Calculated properties

At the r2SCAN meta-GGA level, CuFeRh2F12 in P-1 (remark: doubtful: it includes the strain energy of another functional's geometry) shows a ΔEf of -1.98 eV per atom.
According to MACE-MPA-0 (machine-learned potential), Ag6AlAs in Pmm2 has a B0 of 82 GPa.
According to GGA-PBEsol, scandium orthoarsenate in I-4 has a B0 of 10 GPa.
At the GGA-PBE level, YTiO2S in P4/mmm shows a ΔEf of -2.39 eV per atom.
According to DFT-LDA, Au2Si in P63/mmc has an electronic density of states near the Fermi level (within about 0.2 eV) of 0.265 states/eV per atom.
According to EDIP (force field), 27R-carborundum (-2.4% strain applied along the [1-100] axis) has a volume of 10.2 Å^3/atom. Measurements on unstrained SiC (27-layer polytype, R3m) find a volume of 10.34 Å³/atom (diffraction).
At the DFT-LDA level, B2NP in R3m ((0001)-plane biaxial strain: -1.6%) (remark: without LO-TO splitting) shows a highest phonon wavenumber at q = 0 (without LO–TO splitting) of 1009 1/cm.
According to Stillinger-Weber (force field), Zn5STe4 in R3m has a c44 of 23.14 GPa.
At the GGA-PBE level, GeSiCSn in P-4m2 shows a volume of 18.7 Å^3/atom.
According to PET-MAD-S 1.6 (machine-learned potential), In7Te10 in R32 ((11-20)-plane biaxial strain: +2.4%) has a volume of 38.8 Å^3/atom. Experiment gives unstrained In7Te10 (R32) a volume of 35.52 Å³/atom (diffraction).
According to RPBE, SnGeSi2O8 in Pmmm (+0.75% shear strain between [100] and [001]) has an electron effective mass m* of 0.28 mₑ.
At the GLLB-SC level, Ga2AlN3 in P3m1 shows a directional harmonic mean hole mass ⟨1/mh*⟩⁻¹ of 0.520 mₑ.
At the GGA-PBEsol level, ScIn2Ga3N6 in P31m (on the lattice of ScIn2Al3N6) shows a computed bandgap of 1.62 eV.
At the GGA-PBE level, aluminium in Fm-3m shows a transverse wave speed cT in a polycrystalline solid of 3.199 km s⁻¹ and an elastic-constant Debye temperature TD of 420.5 K. Measurements on Al (Fm-3m) find a transverse speed of sound of 3.1 km/s (273 K) and a Debye temperature of 428 K (fcc).
At the GGA-PBEsol level, beta-Ta in P42/mnm (-2% uniaxial strain along [001]) shows an average transverse strain of 0.721 %.
At the GGA-PBE level, a nanosheet of tin(IV) sulfide shows an average nearest-neighbor distance of 2.598 Å, a z_max − z_min of the atomic positions of 2.958 Å, a unit-cell edge length a of 3.699 Å and an average Sn-site bond length (6 nearest neighbors) of 2.598 Å.
At the GGA-PBEsol level, SiCO4 in P21 (remark: without LO-TO splitting) shows a highest phonon wavenumber at q = 0 (without LO–TO splitting) of 1223 1/cm.
At the GGA-PBEsol level, Heusler TiCo2Sn in Fm-3m shows a computed bandgap of 0.00 eV.
At the r2SCAN meta-GGA level, rock-salt GeSe in Fm-3m shows an energy difference ΔE with respect to the R3m phase of 32.49 meV per atom.
At the GGA-PBE level, MnWF6 in R-3 shows a volume of 16.5 Å^3/atom.
At the RPBE level, MgZn3S4 in Pm (-1.2% uniaxial strain along [010]) shows a computed minimum vertical band gap of 2.400 eV. Experimentally, Zn0.75Mg0.25S (alloy, P63mc) has a band gap of 3.95 eV (film, 300 K, optical transmission).
At the WC level, a nanosheet of SnV2S6 (keeping the SnPt2S6 lattice) (remark: doubtful) shows a work function Φ of 6.02 eV.
According to r2SCAN meta-GGA, Ba4PbHf5O15 in P4/mmm has a crystallographic density Dx of 8.748 g cm⁻³, an average nearest-neighbor distance of 2.246 Å, a unit-cell edge length a of 4.155 Å, a unit-cell edge length c of 20.77 Å and an average Hf-site bond length (6 nearest neighbors) of 2.077 Å.
According to GGA-PBEsol, BaY2Zr in P-6m2 (+1% uniaxial strain along [1-100]) (remark: doubtful) has an average band velocity magnitude at EF of 2.380 10⁵ m/s.